Computed values

Task: estimate the HSE06 result for silver bromide (P$\bar{3}$m1).
Answer: cell volume per atom 27 Å³/atom
In the lab, AgBr (Fm-3m) shows a volume of 24.04 Å³/atom (diffraction).

Q: What does r2SCAN give for Ca2LuF7 (C2/c)?
A: The formation energy from the elements is -4.2 eV atom⁻¹.